When CsRbSn2 in C2/c is calculated with HSE06, the calculated electronic band gap is 1.19 eV.
We ran r2SCAN on In$_3$Lu$_2$ in P4/m and found that its calculated electronic band gap is 0.00 eV.
We ran r2SCAN+rVV10 on CoNiPt$_2$ in P4/mmm and found that its calculated electronic band gap is 0.00 eV.
We ran r2SCAN on Sn$_2$SrZn$_2$ in P2$_1$/m and found that its calculated electronic band gap is 0.00 eV.
When B$_2$BeF$_2$O$_3$ in R3 is calculated with PBE, the calculated electronic band gap is 7.73 eV.
We ran HSEsol on Mg2CdZn2Te5 in I-4m2 and found that its calculated electronic band gap is 2.26 eV.
We ran PBE on α-Bi$_2$Rh and found that its calculated electronic band gap is 0.00 eV. Experimentally, Bi2Rh (phase not stated) has a band gap of 0 eV (a metal, no gap).
When SrSn3O4 in P-62c is calculated with HSE06, the calculated electronic band gap is 2.35 eV.
We ran HSE06 on AlF$_4$Ga in P4/mbm and found that its calculated electronic band gap is 4.88 eV.
We ran r2SCAN on LuO$_8$TaVY in P2 and found that its calculated electronic band gap is 2.55 eV.
We ran HSE06 on HISeSr in P6$_3$mc and found that its calculated electronic band gap is 4.38 eV.
We ran PBE on GaReSc in P4/nmm and found that its calculated electronic band gap is 0.00 eV.
We ran HSE06 on KLiO$_5$Si$_2$ in P2$_1$ and found that its calculated electronic band gap is 6.63 eV.
We ran HSE06 on CLi$_5$N$_3$ in P3m1 and found that its calculated electronic band gap is 2.99 eV.
We ran r2SCAN+rVV10 on VCl4 in P2/c and found that its calculated electronic band gap is 0.09 eV.
We ran r2SCAN on cobalt oxyhydroxide (CoO(OH)) in R3m (no spin) and found that its calculated electronic band gap is 1.71 eV.
When CdHg$_4$O$_5$ in C2 is calculated with HSE06+D3, the calculated electronic band gap is 2.38 eV.
We ran HSE06 on Rb3LiBe4As4 in P-3m1 and found that its calculated electronic band gap is 1.55 eV.
When AlCoTi$_2$ in Fm$\bar{3}$m is calculated with PBE, the calculated electronic band gap is 0.00 eV.
When F$_2$I$_2$Ti in I4/mmm is calculated with HSE06, the calculated electronic band gap is 0.72 eV.
When CsFeO2 in P212121 is calculated with r2SCAN+U, the calculated electronic band gap is 3.65 eV.
We ran HSE06 on KNa$_3$O$_5$W in C2/m and found that its calculated electronic band gap is 5.37 eV.
We ran DD-r2SCANH with spin-orbit coupling on silver tantalate (AgTaO$_3$) in Cmcm and found that its calculated electronic band gap is 3.86 eV.
We ran DD-r2SCANH with spin-orbit coupling on BBr$_3$FrH in Pnma and found that its calculated electronic band gap is 7.49 eV.
When AgAsBa$_2$O$_6$ in I4/m is calculated with r2SCAN, the calculated electronic band gap is 0.59 eV.
We ran HSE06 on Sr3PbTe4 in P4/mmm and found that its calculated electronic band gap is 1.83 eV.
We ran r2SCAN on Rb$_2$S$_2$Te in C2/c and found that its calculated electronic band gap is 1.37 eV.
We ran HSE06 on beta-gallium(II) sulfide in P6$_3$/mmc and found that its calculated electronic band gap is 2.42 eV. In experiments on it, the band gap is 2.58 eV (2H beta layered hexagonal, 300 K, optical absorption).
When B$_2$O$_{11}$Si$_4$ in P$\bar{4}$m2 is calculated with PBE, the calculated electronic band gap is 5.73 eV.
We ran HSE06 on ScInSe2 in R-3m and found that its calculated electronic band gap is 0.54 eV.
We ran r2SCAN on As$_3$CuZr$_5$ in P6$_3$/mcm and found that its calculated electronic band gap is 0.00 eV.
When Au$_2$ClCs$_3$ in Cmcm is calculated with HSE06, the calculated electronic band gap is 1.79 eV.